Simulation summary

* LiAlSe2 [I-42d, #122]: r2SCAN+rVV10, from the elastic constants longitudinal sound velocity vl (polycrystalline average) 4.44 km/s, polycrystalline transverse sound velocity 2.37 km/s, θD from the elastic constants Cij 275 K
* MgTa2O6 [P42/mnm]: r2SCAN with the gap of HSE06, with independent particles largest principal value of the long-wavelength refractive index n∞ 2.16, effective single-oscillator energy 8.6 eV
* stannite-type Cu2ZnSiTe4, gap: own, wavelength: 589, thickness: 500: r2SCAN with independent particles and r2SCANh's gap, at long wavelengths long-wavelength refractive index (IPA) 3.125, long-wavelength birefringence in the independent-particle approximation 0.122
* cubic GeTe [Fm-3m, #225]: DFT-HSE06 computed VBM–CBM gap 0.42 eV; vs experiment: GeTe (amorphous): optical gap 0.5 eV (300 K, photon energy where absorption coefficient is 100 cm-1, optical absorption)
* La3Pd7Ge4 [C2/m, #12]: DFT-r2SCAN bulk modulus B0 108 GPa
* CaHf4N6 [Cmcm, #63]: PBE0 computed VBM–CBM gap 2.29 eV
* (110) MgAg2Sn surface [Fm-3m, #225]: DFT-r2SCAN work function 4.21 eV
* ordered InSb0.5As0.5 [P-4m2, #115]: Meep, on r2SCAN+rVV10 dense L/S contrast of the mask 92.2 %, two-pitch best-focus delta of the mask 14.2 nm
* Mn3Fe20B6 [Fm-3m, #225]: DFT-r2SCAN magnetic moment 1.48 μ_B/atom
* Ga2SiTe [I-42d, #122]: HSEsol computed VBM–CBM gap 1.33 eV
* L21 MgNi2Sb: DFT-r2SCAN elastic shear modulus 46 GPa, Young's modulus 123 GPa
* (131) Sc6AsSe5 surface [C2/m, #12]: DFT-r2SCAN surface energy per unit area 0.55 J/m²
* Ag2CdSiSeS3 [Cm]: r2SCAN+rVV10 max. AOFM for longitudinal acoustic waves 23.21 10⁻¹⁵ s³/kg, max. Brillouin FOM (n⁷p²/ρv) 861.4 10⁻⁹ m² s/kg, dn_avg/dP 6.13 10⁻³ per GPa, maximum stress-optic coefficient 67.8 per TPa
* ordered Ga0.25Al0.75N [Pm, #6]: DFT-HSE06 computed direct band gap 4.95 eV, density 4.04 g/cc, formation energy ΔEcp relative to the most competing phases 4 meV per atom; vs experiment: Ga0.25Al0.75N (alloy, wurtzite, P63mc): band gap 5.25 eV (film, 300 K, deep-UV photoluminescence)
* ordered Sc2Se0.5S2.5 [C2/m, #12], temperature: 300, mass of: Se, mass: 127.6: Boltzmann equation in r2SCAN, with Se's mass set to 127.6 share of κ_lat due to interband phonon tunnelling at 300 K (r2SCAN, Boltzmann equation, mass substitution on one element) 4.00 %, r2SCAN BTE 4ph share of heat-carrying phonon scattering at T = 300 K with mass substitution on one element 6.0 %, phonon MFP at 50% κL accumulation at 300 K from the r2SCAN BTE with the atomic mass of one element modified 27.7 nm, κph,a (300 K, r2SCAN BTE, modified mass for one atomic species) 4.10 W/mK, b-axis lattice thermal conductivity at 300 K (BTE, r2SCAN) with the atomic mass of one element changed 7.63 W/mK, c-axis lattice thermal conductivity at 300 K from the Boltzmann transport equation in r2SCAN with the atomic mass of one element altered 2.84 W/mK
* BaCu(CO3)F2 [Pbcm, #57]: r2SCAN+U+rVV10 V/N 12.2 Å³/atom; vs experiment: volume 12.48 Å³/atom (diffraction)